{"compound": "Cr₂O₃", "space_group": "No. 167", "method": "HSE06", "theoretical smallest direct gap [eV]": 4.516, "largest single-site spin moment (m_max) [Bohr magnetons]": 2.835, "measured": "ordered moment 2.76 μB (corundum, for Cr); Cr2O3 (corundum, R-3c): smallest direct gap 3.2 eV (film, 300 K, UV-Vis-IR absorption)"}
{"compound": "Pb₂BaS₃", "space_group": "No. 164", "method": "PBE0@PBE", "theoretical smallest direct gap [eV]": 2.343}